DFT results

Nb (Fddd, No. 70), -0.75% biaxial strain in the (010) plane / PET-OMAD-S (machine-learned potential) (remark: without LO-TO splitting) / highest Γ-point phonon frequency 206 cm⁻¹
PtS (P4_2/m, No. 84) / SevenNet-l3i5 (machine-learned potential) (remark: without LO-TO splitting) / highest Γ-point phonon frequency 410 cm⁻¹
InAlAsSb (Pmm2, No. 25), +2.4% uniaxial strain along [010], other dimensions held / DFT (r2SCAN) (remark: without LO-TO splitting) / highest Γ-point phonon frequency 331 cm⁻¹
Ba4Au2AsP (P2/m, No. 10) / PET-MAD-S 1.6 (machine-learned potential) (remark: without LO-TO splitting) / highest Γ-point phonon frequency 200 cm⁻¹
Ti2NiAu (P4mm, No. 99) / DFT (PBEsol) (remark: without LO-TO splitting) / highest Γ-point phonon frequency 301 cm⁻¹
rhombohedral BaBiO3, +1.12% shear strain between [1-100] and [0001] / PET-OMAD-S (machine-learned potential) (remark: doubtful: the cells may differ in a second way, such as a distortion that only some of them made, so their differences needn't come from the stated change; without LO-TO splitting) / highest Γ-point phonon frequency 485 cm⁻¹; vs experimental value: unstrained BaBiO3 (monoclinic distorted perovskite, C2/m): highest zone-centre phonon = 570 cm⁻¹ (Raman scattering)
Cd2Zn3S2Se3 (R3m, No. 160), -1% biaxial strain in the (11-20) plane / Stillinger-Weber (force field) (remark: without LO-TO splitting) / highest Γ-point phonon frequency 433 cm⁻¹
ScZr2MgN (P4/mmm, No. 123), +0.8% biaxial strain in the (001) plane / hybrid DFT (HSE06) (remark: without LO-TO splitting) / highest Γ-point phonon frequency 529 cm⁻¹
ordered Ba0.5Sr0.5Te (R-3m, No. 166), +1.5% uniaxial strain along [11-20] / PBEsol+D3 (remark: without LO-TO splitting) / highest Γ-point phonon frequency 139 cm⁻¹
ZrPd3Au2 (Cmmm), -1% biaxial strain in the (001) plane / hybrid DFT (HSE06) (remark: without LO-TO splitting) / highest Γ-point phonon frequency 199 cm⁻¹
B2PSb (R3m, No. 160), at 8 GPa / DFT (PBEsol) (remark: without LO-TO splitting) / highest Γ-point phonon frequency 818 cm⁻¹
Ti2Bi5S12 (C2/m, No. 12) / MACE-MPA-0 (machine-learned potential) (remark: without LO-TO splitting) / highest Γ-point phonon frequency 330 cm⁻¹
MnB2 (P6_3/mmc, No. 194), on the lattice of WB2 / SevenNet-l3i5 (machine-learned potential) (remark: without LO-TO splitting) / highest Γ-point phonon frequency 772 cm⁻¹
Cs2K2Mg4SbAs3 (I4mm, No. 107), -1.5% biaxial strain in the (001) plane / hybrid DFT (HSE06) (remark: without LO-TO splitting) / highest Γ-point phonon frequency 321 cm⁻¹
wurtzite ZnO (P6_3mc, No. 186), -1% uniaxial strain along [1-100] / HISS (remark: without LO-TO splitting) / highest Γ-point phonon frequency 579 cm⁻¹; vs experimental value: ZnO (P63mc): highest zone-centre phonon = 552 cm⁻¹ (the silent B1 mode, at 10 K, by inelastic neutron scattering, on a single crystal)
SrHfF6 (Fm-3m) / DFT (PBEsol) (remark: without LO-TO splitting) / highest Γ-point phonon frequency 620 cm⁻¹
Ti2SnS3Se3 (P3m1, No. 156), on the lattice of Hf2SnS3Se3 / rVV10 (remark: without LO-TO splitting) / highest Γ-point phonon frequency 320 cm⁻¹
CuAu-type CuInS2, +1% biaxial strain in the (100) plane / BEEF-vdW (remark: without LO-TO splitting) / highest Γ-point phonon frequency 276 cm⁻¹; vs experimental value: unstrained CuInS2 (I-42d): highest zone-centre phonon = 328 cm⁻¹ (infrared spectroscopy)
Ba2IrZnO6 (Fm-3m, No. 225) / PET-OMat-S (machine-learned potential) (remark: not the ground state; without LO-TO splitting) / highest Γ-point phonon frequency 702 cm⁻¹
Pb4SSe2Te (R3m, No. 160) / DFT-LDA (remark: without LO-TO splitting) / highest Γ-point phonon frequency 200 cm⁻¹
ScIn3GaN5 (R3m), -2.25% biaxial strain in the (0001) plane / PET-MAD-S 1.6+D3(BJ) (machine-learned potential) (remark: without LO-TO splitting) / highest Γ-point phonon frequency 708 cm⁻¹
Hg2Zn2STe3 (Pm, No. 6) / PET-OMat-S (machine-learned potential) (remark: without LO-TO splitting) / highest Γ-point phonon frequency 221 cm⁻¹
B5N4Sb (Imm2, No. 44), on the lattice of B5N4As / DFT (PBEsol) (remark: without LO-TO splitting) / highest Γ-point phonon frequency 1145 cm⁻¹
LiZn2GaS4 (I-42m, No. 121) / DFT (r2SCAN) (remark: without LO-TO splitting) / highest Γ-point phonon frequency 398 cm⁻¹